First-principles data

## Sn2Ag3Co3 (No. 25)
DFT (PBEsol) results
electronic density of states near the Fermi level (within about 0.2 eV): 1.091 states/eV per atom
spin polarization near the Fermi level: -62.17 %
maximum spin magnetic moment on a single atom: 1.409 Bohr magnetons

## TaInSb2O (No. 12), at 12 GPa
DFT (PBEsol) results
remark: doubtful
electronic density of states near the Fermi level (within about 0.2 eV): 0.104 states/eV per atom

## cobalt (No. 225)
r2SCAN meta-GGA results
electronic density of states near the Fermi level (within about 0.2 eV): 0.647 states/eV per atom
average Fermi velocity: 5.391 10⁵ m/s
spin polarization near the Fermi level: -60.81 %
polycrystalline shear modulus in the Voigt-Reuss-Hill approximation: 108.9 GPa
VRH Young's modulus: 279.3 GPa
elastic stiffness coefficient c11: 289.5 GPa
expt.: Young's modulus 199.7 GPa (β (fcc), 298 K), C11 225 GPa (298 K); Co (hcp (A3), P63/mmc): shear modulus 79.92 GPa

## BaSb2 (No. 65)
DFT (PBE) results
electronic density of states near the Fermi level (within about 0.2 eV): 0.541 states/eV per atom
average Fermi velocity: 4.655 10⁵ m/s
total energy with respect to the P21/m structure: 80.01 meV/atom

## TaTiGe2Si2 (No. 5)
revPBE results
electronic density of states near the Fermi level (within about 0.2 eV): 0.283 states/eV per atom

## ZrHf4CN4 (No. 160), -2% biaxial strain in the (0001) plane
DFT (PBE) results
electronic density of states near the Fermi level (within about 0.2 eV): 0.294 states/eV per atom
strain energy per atom: 14.57 meV/atom
mean biaxial stress (tension positive): -9.913 GPa

## Mo3TiN4 (No. 187), +2% biaxial strain in the (11-20) plane
DFT (PBE) results
electronic density of states near the Fermi level (within about 0.2 eV): 0.458 states/eV per atom
strain energy per atom: 16.68 meV/atom
mean biaxial stress (tension positive): 13.23 GPa

## TiCe (No. 166), on the lattice of CeHf
DFT (PBE) results
electronic density of states near the Fermi level (within about 0.2 eV): 2.889 states/eV per atom
average Fermi velocity: 2.012 10⁵ m/s

## GaSbSTe2 (R3m)
DFT (PBEsol) results
electronic density of states near the Fermi level (within about 0.2 eV): 0.528 states/eV per atom

## TiRh (P-6m2)
DFT (PBE) results
electronic density of states near the Fermi level (within about 0.2 eV): 1.453 states/eV per atom
average Fermi velocity: 2.674 10⁵ m/s

## ZnCoSn2S4 (No. 123)
DFT (PBEsol) results
electronic density of states near the Fermi level (within about 0.2 eV): 0.565 states/eV per atom
spin polarization near the Fermi level: -72.30 %

## NiSi2 (Fm-3m)
DFT-LDA results
electronic density of states near the Fermi level (within about 0.2 eV): 0.293 states/eV per atom
average Fermi velocity: 6.701 10⁵ m/s